DFT results

GGA-PBEsol run on tetragonal Al6TaTi in #123, Si on the Al site (Si_Al) (next to 8 Al, 2 Ta and 2 Ti), sublattice concentration 1/24 finished: density of states within about 0.4 eV of the Fermi level = 0.283 states/eV per atom
GGA-PBEsol run on wilkmanite (Ni3Se4) in C2/m, Cl substituting for Se (4-fold site), 1 in 16 finished: density of states within about 0.4 eV of the Fermi level = 0.618 states/eV per atom
DFT-LDA run on C15 Mo2Zr in #227, neutral Mo vacancy (V_Mo), calculated in a cell of 24 atoms finished: density of states within about 0.4 eV of the Fermi level = 0.877 states/eV per atom
GGA-PBE run on tetragonal Al3Zr finished: density of states within about 0.4 eV of the Fermi level = 0.272 states/eV per atom
DFT-LDA run on trigonal Al3CoNiRu in #156 finished: density of states within about 0.4 eV of the Fermi level = 0.420 states/eV per atom
PBE+D3(BJ) run on hexagonal SeTeZr in #187, neutral Se vacancy (V_Se), calculated in a cell of 24 atoms finished: density of states within about 0.4 eV of the Fermi level = 0.485 states/eV per atom
SCAN run on Mo finished: density of states within about 0.4 eV of the Fermi level = 0.567 states/eV per atom, Drude plasma energy (mean over directions) = 8.789 eV, resistivity times mean free path, ρλ (mean over directions) = 6.194 10⁻¹⁶ Ω m²; vs observed: plasma energy = 7.46 eV (Drude fit by eye to infrared optical constants); Mo (Im-3m): product of resistivity and mean free path = 6.2 10⁻¹⁶ Ω m² (film, 295 K, by Fuchs' model, Fuchs-Sondheimer fit of resistivity against thickness)
GGA-PBEsol run on B2 AlIr in #221, neutral Al vacancy (V_Al), calculated in a cell of 32 atoms (remark: doubtful) finished: density of states within about 0.4 eV of the Fermi level = 0.136 states/eV per atom
GGA-PBE run on Zn4ZrP2As2 in P4/mmm, Ge substituting for As (8-fold site), 25% Ge finished: density of states within about 0.4 eV of the Fermi level = 0.218 states/eV per atom
r²SCAN run on Ag4In in P-6m2, neutral Ag vacancy (site 5 of 5), 40-atom cell (remark: doubtful) finished: density of states within about 0.4 eV of the Fermi level = 0.243 states/eV per atom
TPSS run on tetragonal AgMgSb in #119, neutral H interstitial defect (H_i), +1.2% biaxial strain in the (001) plane, 24-atom supercell finished: density of states within about 0.4 eV of the Fermi level = 0.177 states/eV per atom
GGA-PBE run on B2 AgMg in #221 (remark: doubtful: the average over energy may be far from the value at the Fermi level itself, and can even change the other way) finished: density of states within about 0.4 eV of the Fermi level = 0.292 states/eV per atom
GGA-PBE run on hexagonal N3NbTa2 in #190, Hf on the Ta site (Hf_Ta) (6-fold site), sublattice concentration 1/12 finished: density of states within about 0.4 eV of the Fermi level = 0.096 states/eV per atom
GGA-PBEsol run on cubic Co in #225 finished: density of states within about 0.4 eV of the Fermi level = 1.134 states/eV per atom, spin polarisation near the Fermi level = -62.54 %, largest spin moment on one atom = 1.631 μB; vs observed: Co (cubic close-packed (fcc), nanocrystalline, Fm-3m): ordered moment = 1.8 μB (film, 21.6 nm, for Co, 300 K, SQUID magnetometry)
GGA-PBE run on tetragonal Fe6PtSi in #123 finished: density of states within about 0.4 eV of the Fermi level = 0.855 states/eV per atom, spin polarisation near the Fermi level = -28.55 %, largest spin moment on one atom = 2.660 μB
PW91 run on stannite Cu2MnSnS4 in I-42m, Mg substituting for Cu, 25% Mg finished: density of states within about 0.4 eV of the Fermi level = 0.202 states/eV per atom, spin polarisation near the Fermi level = -30.67 %, net spin moment of the cell = 9.061 μB, largest spin moment on one atom = 4.153 μB
DFT-LDA run on tetragonal CuS in #131, Ag on the Cu site (Ag_Cu), sublattice concentration 1/16 finished: density of states within about 0.4 eV of the Fermi level = 0.373 states/eV per atom
r²SCAN+D3(BJ)-ATM run on Hf6Zr8ON13 in P-1 finished: density of states within about 0.4 eV of the Fermi level = 0.304 states/eV per atom
optB86b-vdW run on orthorhombic FeH2Ti in #65, Al on the Fe site (Al_Fe), 25% Al substitution finished: density of states within about 0.4 eV of the Fermi level = 0.562 states/eV per atom, spin polarisation near the Fermi level = 0.17 %, net spin moment of the cell = 0.627 μB, largest spin moment on one atom = 1.136 μB
WC run on trigonal CNNb2 in #164, neutral C-on-N antisite (C_N), +2% biaxial strain in the (0001) plane, 36-atom supercell finished: density of states within about 0.4 eV of the Fermi level = 0.427 states/eV per atom
GGA-PBEsol run on HfZrCN in R3m, neutral Zr vacancy, 28-atom cell finished: density of states within about 0.4 eV of the Fermi level = 0.175 states/eV per atom
GGA-PBE run on monoclinic ordered TiSi0.5Ge0.5 in #12, neutral Ge vacancy (V_Ge), calculated in a cell of 32 atoms finished: density of states within about 0.4 eV of the Fermi level = 0.680 states/eV per atom
GGA-PBEsol run on cubic SrZn13 in #226, Mg on the Zn site (Mg_Zn) (12-fold site), sublattice concentration 1/26 finished: density of states within about 0.4 eV of the Fermi level = 0.163 states/eV per atom
DFT-LDA run on NbWS4 in P-6m2, neutral W vacancy, 24-atom cell finished: density of states within about 0.4 eV of the Fermi level = 0.676 states/eV per atom
LAK run on MgAg3 in I4/mmm, neutral Mg-on-Ag antisite (site 1 of 2), 32-atom cell finished: density of states within about 0.4 eV of the Fermi level = 0.256 states/eV per atom
GGA-PBEsol run on orthorhombic Si8TaTi2V in #21 finished: density of states within about 0.4 eV of the Fermi level = 0.313 states/eV per atom, energy of mixing from TiVSi4 and TiTaSi4 in the F222 structure = 1.497 meV/atom
GGA-PBE run on trigonal Al6IrPt3 in #156, neutral Pt vacancy (V_Pt) (site 1 of 3), calculated in a cell of 30 atoms finished: density of states within about 0.4 eV of the Fermi level = 0.266 states/eV per atom
r²SCAN run on AlC2Ta3 MAX phase, neutral Ta vacancy (V_Ta) (3-fold site), calculated in a cell of 48 atoms finished: density of states within about 0.4 eV of the Fermi level = 0.234 states/eV per atom
GGA-PBEsol run on Sc in Fm-3m finished: density of states within about 0.4 eV of the Fermi level = 1.800 states/eV per atom, shear modulus (Hill average) = 25.60 GPa, Young's modulus (Hill average) = 66.37 GPa, elastic constant C11 = 73.89 GPa, elastic constant C12 = 44.51 GPa, elastic constant C44 = 37.13 GPa; vs observed: Sc (P63/mmc): Young's modulus = 75.2 GPa (298 K); Sc (hexagonal, P63/mmc): shear modulus = 29.1 GPa
GGA-PBE run on orthorhombic ordered Sn0.125Ge0.875 in #25, Ga on the Sn site (Ga_Sn), sublattice concentration 1/4 finished: density of states within about 0.4 eV of the Fermi level = 0.114 states/eV per atom
r²SCAN run on CoAgCu2 in P3m1 finished: density of states within about 0.4 eV of the Fermi level = 0.453 states/eV per atom, spin polarisation near the Fermi level = -42.01 %, largest spin moment on one atom = 2.070 μB
revPBE run on La3InC in Pm-3m finished: density of states within about 0.4 eV of the Fermi level = 0.723 states/eV per atom